First-principles data

Crystal & Space group & Case & Functional & Calculated bandgap [eV] & observed \\
\hline
ScInZr$_2$B$_4$ & Cmmm, no. 65 & - & DFT-PBEsol & 0.00 & - \\
HfTiO4 & I41md & +3.6% uniaxial strain along [001], other dimensions held & DD-PBE0+SOC & 3.93 & HfTiO4 (orthorhombic, Pbcn): optical gap 3.42 eV (film, as deposited, indirect allowed transition, XPS Hf:Ti 0.48:0.52, optical absorption) \\
KAgPCl$_6$ & C2, no. 5 & - & WC & 0.00 & - \\
L12 Pd$_3$Ag & - & -0.75% biaxial strain in the (001) plane & DFT (r2SCAN) & 0.00 & - \\
SrMgAl$_4$ & P6/mmm, no. 191 & +2% uniaxial strain along [11-20], other dimensions held & hybrid DFT (HSE06) & 0.00 & - \\
BaSeBr & Immm, no. 71 & on the lattice of BaSeI & M11-L & 2.00 & - \\
GaAl$_2$P$_3$ & Imm2, no. 44 & +1% uniaxial strain along [100] & DFT (r2SCAN) & 1.86 & - \\
Ni3In2Ge & P6/mmm & on the lattice of Ni3In2Sn & hybrid DFT (HSE06) & 0.00 & - \\
VSn$_2$S$_6$ & R-3, no. 148 & - & rVV10 & 0.00 & - \\
Sr$_2$Ca$_2$Ru$_4$SiGe$_3$ & I4mm, no. 107 & - & hybrid DFT (HSE06) & 0.00 & - \\
TiTa2Mo & Fm-3m & on the lattice of TiV2Mo & DFT-PBEsol & 0.00 & - \\
BaSiN2 & I-42d & +0.8% biaxial strain in the (110) plane & RS-DDH & 3.49 & unstrained BaSiN2 (Cmce): band gap 4.1 eV (powder, diffuse reflectance) \\